Calculated properties

compound, symmetry, system, functional, remark, result, lab value
Cu2Al2SeS3, "C2, no. 5", -, LDA, -, calculated energy band gap 1.55 eV, -
InGa3Al2N6, "Pmm2, no. 25", -, WC, -, electron effective mass 0.19 m_0, -
RbAgCdTe2, I-4m2, -, r2SCAN, -, volume per atom 32.7 Å3/atom, -
MgTaZn, "P4/nmm, no. 129", -, PBEsol, without LO-TO splitting, top zone-centre optical mode 239 1/cm, -
Cs2CaCd2S4, "C2/m, no. 12", -, AM05, -, ΔHf -1.12 eV atom⁻¹, -
Ti2TaWN2, P4mm, -, PBEsol+DMFT, -, maximum dynamically screened moment of a d shell in the paramagnetic state 0.215 Bohr magnetons; maximum instantaneous local moment of a d shell 1.607 Bohr magnetons; quasiparticle mass renormalization 1.151, -
CuSbSiTe4, I-4, -, PBEsol, without LO-TO splitting, top zone-centre optical mode 351 1/cm, -
Hf2SnS4Se2, P3m1, -, HSE06+D3(BJ), -, calculated energy band gap 1.21 eV, -
InTe, "Cm, no. 8", -, rVV10, -, volume per atom 37.1 Å3/atom, InTe (Fm-3m): volume = 29.22 Å³/atom (diffraction)
In2B3P5, Imm2, -, PBEsol, -, ΔHf -0.07 eV atom⁻¹, -
InAl4P2As3, R3m, -, r2SCAN, -, ΔHf -0.59 eV atom⁻¹, -
MgZn5S5Se, "P3m1, no. 156", lattice fixed to that of CdZn5S5Se, HSE06, -, calculated minimum direct band gap 2.725 eV, -
Ba3SrHf2S8, "C2, no. 5", -, MACE-MPA-0 (machine-learned potential), -, ΔHf -1.86 eV atom⁻¹, -
Ti4AgAl3, "I4/mmm, no. 139", -, LDA, -, ΔHf -0.34 eV atom⁻¹, -
Pt9Al2Ga, "P-3m1, no. 164", -, AM05, -, calculated energy band gap 0.00 eV, -
Ga2MoWO8F2, "P-4m2, no. 115", -, HSE06, -, maximum phonon frequency at Γ (simulation cell) 1050 1/cm, -
Ba3NiO4, "R-3c, no. 167", "+2.4% uniaxial deformation along [11-20], cell otherwise fixed", r2SCAN+rVV10, -, calculated energy band gap 1.12 eV, -
rhombohedral BaTiO3, "R3m, no. 160", +1% [11-20] uniaxial strain, GW (G₀W₀@HSE06), -, calculated energy band gap 4.12 eV, BaTiO3 (P4mm): band gap = 3.3 eV (n-type)
Sc4Si3GeO14, "Pm, no. 6", -, PBEsol, without LO-TO splitting, top zone-centre optical mode 1016 1/cm, -
Ag3TiF7, "Cm, no. 8", lattice fixed to that of Ag3HfF7, r2SCAN, -, softest optical mode frequency at q = 0 (negative if unstable) 25.57 1/cm, -
Rb2VF4, "I4/mmm, no. 139", -1% (001) biaxial strain, EV93, -, net magnetic moment μ 0.00 Bohr magnetons per atom, -
TiSiN2O, "Cc, no. 9", -, PBEsol, without LO-TO splitting, top zone-centre optical mode 949 1/cm, -
CaO2, "Cmcm, no. 63", -, r2SCAN, -, volume per atom 14.0 Å3/atom, -
Zn3Cd, "R-3m, no. 166", lattice fixed to that of Zn3In, HSE06, -, calculated energy band gap 0.00 eV, -
Mg6HgS6Se, "R3m, no. 160", -, LDA, -, electron effective mass 0.19 m_0, -
FrICl2, "R-3m, no. 166", -, HSE06, -, calculated energy band gap 3.55 eV, -
ScAuO2, "R-3m, no. 166", +1% (0001) biaxial strain, HSE06, -, calculated energy band gap 3.07 eV, -
VTiRh6, "P4/mmm, no. 123", -, HSE06, -, ΔHf -0.66 eV atom⁻¹, -
Zn, "C2/m, no. 12", -, r2SCAN+D3(BJ), -, calculated energy band gap 0.00 eV, "Zn (P63/mmc): band gap = 0 eV (a metal, no gap)"
Mg2Pt, C2/c, -, r2SCAN, -, volume per atom 16.8 Å3/atom, -
YPt2Si2, I4/mmm, -, BEEF-vdW, -, DOS near EF (about ±0.2 eV) 0.560 states/eV per atom, -
Cu2HgSiSe4, I-42m, -3% biaxial strain in the (001) plane, PBEsol, -, softest optical mode frequency at q = 0 (negative if unstable) 34.43 1/cm, -